Computed values

Fe13Ir3 (Pm-3m) / r2SCAN meta-GGA / maximum magnetic moment on an individual atom: 2.99 Bohr magnetons / saturation magnetic polarisation Js: 2.28 T / magnitude of the spin polarization at the Fermi level: 28 % / E(lowest non-FM order) − E(FM): 147 meV per magnetic atom
BaMgCrF7 (P21/c) / r2SCAN+U (remark: the magnetic order is undecided) / maximum magnetic moment on an individual atom: 2.37 Bohr magnetons / saturation magnetic polarisation Js: 0.27 T / E(lowest non-FM order) − E(FM): 0.0 meV per magnetic atom
Co3Pt2 (Fdd2) / r2SCAN meta-GGA / maximum magnetic moment on an individual atom: 2.15 Bohr magnetons / saturation magnetic polarisation Js: 1.24 T / magnitude of the spin polarization at the Fermi level: 66 % / E(lowest non-FM order) − E(FM): 95 meV per magnetic atom
L21 Co2HfGa / r2SCAN meta-GGA / maximum magnetic moment on an individual atom: 1.21 Bohr magnetons / saturation magnetic polarisation Js: 0.00 T / magnitude of the spin polarization at the Fermi level: 0.00 % / E(lowest non-FM order) − E(FM): -54 meV per magnetic atom [observed: saturation moment per atom = 0.15 μB]
Ba2La4CuPtO10 (Cmmm) / r2SCAN+U+rVV10 (remark: the magnetic order is undecided) / maximum magnetic moment on an individual atom: 0.63 Bohr magnetons / saturation magnetic polarisation Js: 0.04 T / E(lowest non-FM order) − E(FM): 0.0 meV per magnetic atom
NiTaO4 (I41md) / r2SCAN meta-GGA / maximum magnetic moment on an individual atom: 0.97 Bohr magnetons / saturation magnetic polarisation Js: 0.18 T / E(lowest non-FM order) − E(FM): 28 meV per magnetic atom
SrLaNiRuO6 (Pc) / r2SCAN+rVV10 / maximum magnetic moment on an individual atom: 1.61 Bohr magnetons / saturation magnetic polarisation Js: 0.00 T / E(lowest non-FM order) − E(FM): -22 meV per magnetic atom
U3Co2Ge7 (Cmmm) / r2SCAN meta-GGA / maximum magnetic moment on an individual atom: 2.40 Bohr magnetons / saturation magnetic polarisation Js: 0.00 T / magnitude of the spin polarization at the Fermi level: 0.00 % / E(lowest non-FM order) − E(FM): -45 meV per magnetic atom
ScFe2Si2 (Pbcm) / r2SCAN meta-GGA / maximum magnetic moment on an individual atom: 2.20 Bohr magnetons / saturation magnetic polarisation Js: 0.00 T / E(lowest non-FM order) − E(FM): -94 meV per magnetic atom
MoCoP (Pnma) / r2SCAN meta-GGA (remark: the magnetic order is undecided) / maximum magnetic moment on an individual atom: 0.38 Bohr magnetons / saturation magnetic polarisation Js: 0.04 T / magnitude of the spin polarization at the Fermi level: 38 % / E(lowest non-FM order) − E(FM): 3 meV per magnetic atom
Co20Al3B6 (Fm-3m) / r2SCAN meta-GGA / maximum magnetic moment on an individual atom: 1.51 Bohr magnetons / saturation magnetic polarisation Js: 0.96 T / magnitude of the spin polarization at the Fermi level: 41 % / E(lowest non-FM order) − E(FM): 55.8 meV per magnetic atom [observed: ordered moment = 0.6 μB (for Co, thermomagnetic measurement), saturation moment per atom = 0.462 μB (tau (Cr23C6 type), per Co atom, extrapolated to 0 K and infinite field)]
Fe5Ni3 (P4/mmm) / r2SCAN meta-GGA / maximum magnetic moment on an individual atom: 2.95 Bohr magnetons / saturation magnetic polarisation Js: 2.06 T / magnitude of the spin polarization at the Fermi level: 58 % / E(lowest non-FM order) − E(FM): 29 meV per magnetic atom [observed: Fe0.625Ni0.375 (alloy): saturation moment per atom = 1.914 μB (2 K, mean moment, mainly fcc)]